In the lab, H8TiN2F6 (P-3m1) at ambient pressure shows a volume of 8.39 Å³/atom (diffraction).
Q: What does HSE06+D3 give for H8TiN2F6 (space group P-3m1) (at 3 GPa)?
A: The volume is 7.7 Å³/atom.

Task: estimate the MACE-MPA-0 (machine-learned potential) result for RhPdIn2 (space group Fm-3m).
Answer: volume 17.4 Å³/atom

Q: What does PBEsol give for Pb2P2O7 (space group C2/m)?
A: The extinction coefficient at 193 nm is 0.966.

Q: What does PBEsol give for In3Al3P2As4 (space group P3m1) (+1.5% biaxial strain in the (0001) plane, other dimensions held)?
A: The hole mass (harmonic mean over directions) is 0.121 m_e, the energy relative to the unstrained cell is 5.288 meV/atom and the mean in-plane stress, positive in tension is 2.253 GPa.

Task: estimate the PBEsol result for NaLi2MoO4 (space group No. 112).
Answer: volume 12.4 Å³/atom

Q: What does PET-OMAD-S (machine-learned potential) give for HfNb2WC4 (space group R3m)?
A: The formation energy is -0.55 eV/atom.

Q: What does WC give for BaLaKS3 (space group No. 63) (remark: doubtful: the cell's symmetry or starting geometry may have kept it from a lower structure)?
A: The calculated smallest direct gap is 2.276 eV.

Task: estimate the MEAM (force field) result for MnCo3 (space group No. 194) ((0001) biaxial strain, ε = +2%).
Answer: energy relative to the unstrained cell 8.423 meV/atom and mean in-plane stress, positive in tension 5.808 GPa

Q: What does r2SCAN give for BaPtPb3 (space group No. 107)?
A: The shear modulus (Hill average) is 16.43 GPa, the Young's modulus (Hill average) is 44.84 GPa, the elastic constant C11 is 75.52 GPa, the elastic constant C12 is 45.51 GPa, the elastic constant C13 is 44.78 GPa and the elastic constant C33 is 77.02 GPa.

Q: What does DD-r2SCANH give for C14H16N2O6 (space group P-1)?
A: The calculated band gap is 3.45 eV.

Q: What does vdW-DF3-opt2 give for Cs2YScTe4 (space group No. 164)?
A: The electron effective mass is 0.61 m_e.

Task: estimate the HSE03 result for SiGe5O12 (space group No. 8) (6 GPa).
Answer: calculated band gap 5.32 eV

Task: estimate the HSE06 result for ZrPo (space group P63/mmc) (remark: without LO-TO splitting).
Answer: highest zone-center phonon 186 cm-1

Q: What does PBEsol give for Ti2MnPd2CoAl2 (space group No. 115)?
A: The volume is 13.4 Å³/atom.

Q: What does OFR2 give for VCrGaC (space group P3m1) (P3m1 order with 17% unlike pairs)?
A: The density of states within about 0.4 eV of the Fermi level is 0.750 states/eV per atom.

Task: estimate the optB88-vdW result for carbon bisulfide (space group No. 60) (remark: doubtful).
Answer: electron effective mass 1.35 m_e

Task: estimate the r2SCAN result for CrSnO2 (space group No. 194) (up-down-up-down spin configuration).
Answer: largest spin moment on one atom 2.756 μB and energy relative to the parallel start 2.185 meV per Cr atom

Q: What does rev-vdW-DF2 give for HfVSn2S8 (space group No. 156) ((0001) biaxial strain, ε = +1%)?
A: The lattice constant a is 3.615 Å, the lattice constant c is 22.92 Å, the density is 4.631 g/cm³, the mean distance to the nearest neighbour is 2.534 Å, the shortest distance from Hf to its first shell of neighbours is 2.543 Å and the longest distance from Hf to its first shell of neighbours is 2.543 Å.

Task: estimate the PBEsol result for Na2ScBiSe2S2 (space group No. 10).
Answer: hole mass (harmonic mean over directions) 0.398 m_e and median energy of the optical transitions 4.103 eV

Task: estimate the HSE06 result for Zr2Ag2ZnF14 (space group No. 12).
Answer: lattice constant a 9.100 Å, lattice constant b 6.667 Å, lattice constant c 9.186 Å, density 4.347 g/cm³, mean distance to the nearest neighbour 2.035 Å and β of the conventional cell 89.98 °

Q: What does rVV10 give for carbon dioxide (space group No. 136) (1 GPa) (remark: doubtful: two programs disagree under rVV10)?
A: The hole mass (harmonic mean over directions) is 2.652 m_e.

Task: estimate the HSE06 result for LaHfPO6 (space group No. 149).
Answer: formation energy -3.07 eV/atom

Q: What does HSE06 give for ZnNi5 (space group No. 65) (+3% strain applied along the [100] axis)?
A: The density of states within about 0.2 eV of the Fermi level is 0.342 states/eV per atom, the spin polarisation near the Fermi level is -40.56 % and the largest spin moment on one atom is 0.795 μB.

Task: estimate the rMS-RPBEl result for In2Al4N3As3 (space group No. 156) (shear strain of +3% between the [0001] and [1-100] directions).
Answer: density of states within about 0.4 eV of the Fermi level 0.081 states/eV per atom